SnHfS<sub>4</sub> (P-3m1, No. 164); PBE+D3(BJ); cell volume per atom 22.0 Å³/atom
ordered Ga<sub>0.75</sub>Al<sub>0.25</sub>Sb (P1, No. 1), Cm configuration, 42% heteroatomic pairs; PET-OMat-S (machine-learned potential); cell volume per atom 30.1 Å³/atom
Ge<sub>3</sub>ZrPtS<sub>7</sub> (I4mm, No. 107); DFT-PBEsol; cell volume per atom 22.0 Å³/atom
Zr4CN3 (Pm-3m); SCAN; cell volume per atom 12.3 Å³/atom
BiIn<sub>2</sub>SbTe<sub>4</sub> (C2/m, No. 12); DFT-PBEsol; cell volume per atom 31.4 Å³/atom
ordered Zn<sub>0.5</sub>Hg<sub>0.5</sub>S<sub>0.5</sub>Te<sub>0.25</sub>Se<sub>0.25</sub> (Pm, No. 6); DFT-PBE; cell volume per atom 26.7 Å³/atom
10H-ZnS, P63mc configuration 1 prior to optimization; PET-OMat-S (machine-learned potential); cell volume per atom 20.2 Å³/atom [measured: volume = 19.76 Å³/atom (10-layer polytype, diffraction)]
AlB2-type TiB<sub>2</sub>; DFT-PBE; cell volume per atom 8.6 Å³/atom [measured: volume = 8.59 Å³/atom (diffraction)]